DFT results

When CaPdIn2 [#63] is calculated with r2SCAN+rVV10, the mean atomic volume is 22.4 Å³ per atom. We ran DFT-r2SCAN on the (30-31) facet of Co7Ir [#187] and found that its surface formation energy is 2.48 J/m2. We ran r2SCAN+rVV10 on CaAl2P2 [#194] and found that its density ρ is 2.45 g/cm3, its energy relative to competing phases is 25 meV/atom and its atomisation energy per atom is 4.26 eV per atom. We ran DFT-r2SCAN on the (031) facet of BaHgIn [#44] and found that its surface formation energy is 0.63 J/m2. We ran the Boltzmann equation for a metal (on r2SCAN's electron-phonon coupling, with PBEsol's spin-orbit correction) on Ti3WC4 [#221] and found that its electronic mean free path ℓ at T = 300 K from r²SCAN, with any spin–orbit coupling correction included is 4.9 nm, its r2SCAN electron-phonon resistivity at 300 K, SOC-corrected where applicable is 25.91 μΩ·cm, its electrical resistivity of a square nanowire 8 nm wide at 300 K (r2SCAN, with any SOC correction) is 33.9 μΩ·cm, its electron transport relaxation time τtr at 300 K (Drude model, r2SCAN, incl. any SOC correction) is 5.8 fs, its ratio of the largest to the smallest principal resistivity is 1.00 and its ρel-ph (T = 300 K, lowest-resistivity direction) is 25.91 μΩ·cm. We ran r2SCAN+rVV10 on AcIr2Al5 [Immm] and found that its shear modulus is 54 GPa and its E-modulus is 136 GPa. When MgZnSeS [P3m1] is calculated with DFT-HSE06, the theoretical Eg (direct) is 3.13 eV. We ran DFT-r2SCAN on t-zirconium oxide and found that its κL along the highest-κ direction at 300 K (r2SCAN, BTE) is 6.02 W m-1 K-1. When PbCuAsO4 [#2] is calculated with Boltzmann equation in r2SCAN+U, the off-diagonal share of the phonon thermal conductivity at 300 K in an r2SCAN+U BTE calculation is 10.74 %, the lattice thermal conductivity anisotropy κ_max/κ_min at 300 K (r2SCAN+U, BTE) is 2.18, the lattice thermal conductivity along the least conductive direction at 300 K (BTE, r2SCAN+U) is 1.14 W m-1 K-1, the average frequency-normalised phonon broadening at 300 K from r2SCAN+U Boltzmann transport calculations is 2.89 % and the average κ_lat (r2SCAN+U, 300 K) is 1.67 W m-1 K-1. We ran r2SCAN+rVV10 on Ho4Sb3Te [Pm-3m] and found that its formation enthalpy is -1.44 eV per atom. When potassium germanide (KGe) [#142] is calculated with DFT-r2SCAN, the κL along the highest-κ direction at 300 K (r2SCAN, BTE) is 0.46 W m-1 K-1. We ran r2SCAN+rVV10, harmonic on CuPt-ordered In2SbAs [R3m] and found that its r2SCAN+vdW rms vibrational amplitude of Sb per Cartesian direction at 298 K is 0.1173 Å. We ran HSE06+D3 on defect chalcopyrite cadmium indium telluride and found that its mean atomic volume is 33.5 Å³ per atom. As measured, it has a volume of 34.10 Å³/atom (diffraction). When antiperovskite Sc3InN [#221] is calculated with DFT-r2SCAN, the electrical resistivity of a square nanowire 8 nm wide at 300 K (r2SCAN, with any SOC correction) is 49.0 μΩ·cm, the electron transport relaxation time τtr at 300 K (Drude model, r2SCAN, incl. any SOC correction) is 25.9 fs, the phonon-limited resistivity at 77 K from the Ziman formula (r2SCAN, including any spin-orbit correction) is 1.60 μΩ·cm, the bare plasma frequency from the r2SCAN functional, after any correction for spin-orbit effects is 2.97 eV, the r2SCAN phonon-limited temperature coefficient of resistivity α at 300 K with any correction for spin-orbit coupling is 0.423 % per K and the ratio of worst-direction to best-direction resistivity in r2SCAN, after any SOC correction is 1.00. We ran DFT-r2SCAN on Sc2SiTe [#63] and found that its B0 is 49 GPa. We ran DFT-PBEsol on Sc3Pt2In3 [#189] and found that its electrical resistivity of a square nanowire 8 nm wide at 300 K is 17.9 μΩ·cm. We ran a photodiode's simulation (drift-diffusion, with HSE06's gap and AMSET on r2SCAN's bands) on cubic perovskite RbPaO3 and found that its bandwidth-efficiency product is 0.00 GHz and its photodiode quantum efficiency (QE) at 266 nm is 0.00 %. When Hf2CoIn [#225] is calculated with DFT-r2SCAN, the chroma in the L*a*b* color space is 7, the L* is 81, the a* (CIE 1976 L*a*b*) is -4, the CIE b* is 6, the solar-weighted absorptance of a planar surface is 47 % and the daylight transmittance at a film thickness of 10 nm is 15 %. We ran PBEsol+U+V (U and V by linear response) on rhombohedral BFO [#161] (element: Fe) and found that its maximum local magnetic moment (PBEsol+U+V) is 3.84 μ_B. We ran DFT-r2SCAN on the (110) facet of Zr4TiSiSb2 [#140] and found that its surface formation energy is 1.44 J/m2. We ran DFT-r2SCAN on Rb2Li2SiO4 [#2] and found that its density ρ is 3.60 g/cm3, its energy relative to competing phases is -18 meV/atom and its atomisation energy per atom is 4.69 eV per atom. When Cs2AgGaF6 [#225] is calculated with HSE06+D3, the magnetization M is 0.00 μB/atom. When In4As3P [#25] is calculated with r2SCAN+rVV10, the formation enthalpy is -0.36 eV per atom. When Cu2CdO4 [#88] is calculated with DFT-HSE06, the lattice thermal conductivity along the most conductive direction at 300 K from the Boltzmann transport equation with HSE06 is 8.98 W m-1 K-1 and the HSE06 isotope effect P = κ_pure/κ_nat − 1 on the lattice thermal conductivity at 300 K is 1.14 %. We ran Boltzmann equation in r2SCAN, with P's mass set to 204.4 on zinc-blende thallium phosphide (temperature: 300, mass of: P, mass: 204.4) and found that its mean relative phonon linewidth at 300 K (BTE, r2SCAN, one element's mass changed) is 1.50 %, its relative coherence contribution to the lattice thermal conductivity at 300 K (BTE, r2SCAN, one element's mass changed) is 1.00 %, its four-phonon scattering fraction for heat-carrying modes at 300 K from the Boltzmann transport equation with r2SCAN and an altered atomic mass for one element is 22.0 % and its mean free path Λ50 at which the normalized cumulative κ_lat reaches 0.5 (r²SCAN BTE, one element's mass modified, T = 300 K) is 199.7 nm. When the (101) facet of olivine LiScGeO4 is calculated with DFT-r2SCAN, the surface formation energy is 1.09 J/m2. We ran DFT-r2SCAN on MnNi3Ga [#65] and found that its magnetization M is 0.00 μB/atom. We ran DFT-HSE06 on CaGd2Te4 [#10] and found that its theoretical Eg (direct) is 1.29 eV. We ran DFT-r2SCAN on LaY2Mg2 [#139] and found that its magnetization M is 0.13 μB/atom. When Y2Pt2O7 [Fd-3m] is calculated with DFT-HSE06, the optical dielectric constant is 5.61, the frequency of the lowest-lying optic mode at the zone centre is 103 cm-1 and the max. Gamma-point phonon frequency (incl. LO/TO splitting) is 729 cm-1. We ran DFT-r2SCAN on CdAl5O8 [#216] and found that its density ρ is 4.40 g/cm3, its energy relative to competing phases is 307 meV/atom, its atomisation energy per atom is 5.72 eV per atom and its DOS(EF) is 0.09 per eV per atom. When MnIrO4 [Cmmm] (temperature: 300) is calculated with Boltzmann equation in r2SCAN (remark: without scattering by electrons or spins; metallic, and in good metals electrons carry most of the heat; the lattice part leaves out scattering by electrons, so may be too high), the avg. lattice thermal conductivity (LTC) at 300 K with the r2SCAN meta-GGA is 38.88 W m-1 K-1, the lattice contribution to the thermal conductivity along the least conducting axis at 300 K, calculated by solving the BTE with the r²SCAN functional is 27.94 W m-1 K-1 and the ratio of κL in the most conductive direction to that in the least conductive at 300 K (Boltzmann transport, r²SCAN) is 2.04.